{"compound": "MgCaO2", "space_group": "Pmmn, orthorhombic", "method": "HSE06+BSE", "refractive index at 589 nm with excitons": 1.954}
{"compound": "AlPtRuMn", "space_group": "F-43m, cubic", "method": "HSE06 hybrid DFT", "elastic constant C44 [GPa]": 125.2, "largest spin moment on one atom [μB]": 4.189, "Poisson's ratio (Hill average)": 0.266, "longitudinal speed of sound in a polycrystal [km/s]": 5.510, "transverse speed of sound in a polycrystal [km/s]": 3.109, "elastic Debye temperature [K]": 427.2}
{"compound": "OsLiF6", "space_group": "R-3, rhombohedral", "method": "DFT-LDA", "remark": "doubtful: it relaxed to a cell whose proportions differ from the given one's by over 8%", "formation energy [eV per atom]": -2.35}
{"compound": "InAgCoSe3", "space_group": "Cm, monoclinic", "method": "TASK", "remark": "not the ground state", "largest spin moment on one atom [μB]": 2.516}
{"compound": "GaIn3P2Sb2", "space_group": "C2, monoclinic", "method": "MN15", "calculated smallest direct gap [eV]": 1.743}
{"compound": "L12 Pd3Ti", "system": "ε_biax = +0.75% in the (111) plane", "method": "HISS", "volume [Å³ per atom]": 14.7, "observed": "unstrained Pd3Ti (Pm-3m): volume 13.94 Å³/atom (diffraction)"}
{"compound": "BiBa4P3O10", "space_group": "P1, triclinic", "method": "r2SCAN meta-GGA", "remark": "doubtful: this method may have relaxed the cell to another structure than the given one", "hole mass (harmonic mean over directions) [m_e]": 5.780}
{"compound": "NbRhGe", "space_group": "F-43m", "system": "+0.5% uniaxial strain along [110]", "method": "MACE-MPA-0 (machine-learned potential)", "volume [Å³ per atom]": 18.2}
{"compound": "PtCaBr6", "space_group": "R-3, rhombohedral", "method": "DFT (PBEsol)", "electron effective mass [electron masses]": 1.80}
{"compound": "Hg3Se2Te", "space_group": "C2", "method": "r2SCAN meta-GGA", "lowest optical phonon at the zone centre (negative if imaginary) [cm⁻¹]": 27.21}
{"compound": "pyrochlore Ti2Lu2O7", "system": "-1% [001] uniaxial strain", "method": "r2SCAN meta-GGA", "mean electronic relative permittivity": 5.475, "long-wavelength refractive index (mean over directions)": 2.340, "birefringence (extraordinary less ordinary index)": -0.011}
{"compound": "BaSiF6", "space_group": "Fm-3m", "method": "AM05", "volume [Å³ per atom]": 19.7, "observed": "BaSiF6 (R-3m): volume 13.08 Å³/atom (diffraction)"}
{"compound": "Hf6CuAg5", "space_group": "Cmm2", "method": "r2SCAN meta-GGA", "lattice constant a [Å]": 4.809, "lattice constant b [Å]": 14.42, "lattice constant c [Å]": 6.546, "density [g/cm³]": 12.25, "mean distance to the nearest neighbour [Å]": 2.825}
{"compound": "ordered Hf0.5Zr1.5Cu", "space_group": "P4mm, tetragonal", "method": "BEEF-vdW", "density of states within about 0.2 eV of the Fermi level [states/eV per atom]": 0.620}
{"compound": "Ti2Ag4Ni2B", "space_group": "I4/mmm", "system": "on the lattice of Ti2Rh4Ni2B", "method": "rMS-RPBEl", "magnetic moment [μB per atom]": 0.40}
{"compound": "WZ InAs", "system": "-1% [11-20] uniaxial strain", "method": "r²SCAN+D3(BJ)-ATM+SOC", "volume [Å³ per atom]": 28.0, "observed": "unstrained InAs (F-43m): volume 27.79 Å³/atom (diffraction)"}